MACE-MPA-0 (machine-learned potential) gives BaCaScNbO6 (F-43m) an average volume per atom of 13.9 A^3/atom.
r²SCAN predicts that ZrVW2 (P4/mmm) has an average volume per atom of 16.6 A^3/atom.
vdW-DF3-opt1 predicts that Sr2Sc3InO8 (Cm) (+2.25% equibiaxial strain in (100)) has an average volume per atom of 13.0 A^3/atom.
GGA-PBEsol predicts that SrTaNO2 (P4mm) has an average volume per atom of 13.2 A^3/atom.
PET-OMat-S (machine-learned potential) predicts that Y4FeRuNi2 (I4/mmm) (-1.5% equibiaxial strain in (110)) has an average volume per atom of 18.8 A^3/atom.
GGA-PBEsol predicts that MgHf2Zr (P4mm) has an average volume per atom of 21.9 A^3/atom.
r²SCAN gives niobium monosulfide (NbS) (P-6m2) (-1% equibiaxial strain in (10-10)) an average volume per atom of 15.4 A^3/atom. When unstrained NbS (P-6m2) is measured, the volume is 15.55 Å³/atom (diffraction).
vdW-DF2 predicts that Cu2HgSnTe4 (I-42m) has an average volume per atom of 34.7 A^3/atom.
r²SCAN predicts that ZrVCu (Imma) has an average volume per atom of 15.8 A^3/atom.
HSE03 predicts that dimolybdenum carbide (Mo2C) (P-3m1) has an average volume per atom of 12.3 A^3/atom.
rSCAN predicts that ZrZn2Sb (I-4m2) has an average volume per atom of 18.5 A^3/atom.
r²SCAN gives ordered CuIn0.5Ga0.5Te2 (I-42m) an average volume per atom of 28.8 A^3/atom.
N12 predicts that ordered ZnS0.5Te0.5 (P3m1) (uniaxial strain ∥ [0001]: -1.5%) has an average volume per atom of 23.4 A^3/atom.
r²SCAN predicts that ReO3-type tungsten trioxide (+3.6% equibiaxial strain in (111)) has an average volume per atom of 14.1 A^3/atom. As measured, unstrained WO3 (P21/c) has a volume of 13.22 Å³/atom (diffraction).
LDA gives SiRu2O6 (P-31m) (remark: doubtful) an average volume per atom of 8.9 A^3/atom.
MACE-MPA-0 (machine-learned potential) gives Sn2PbSi (C2/m) an average volume per atom of 32.5 A^3/atom.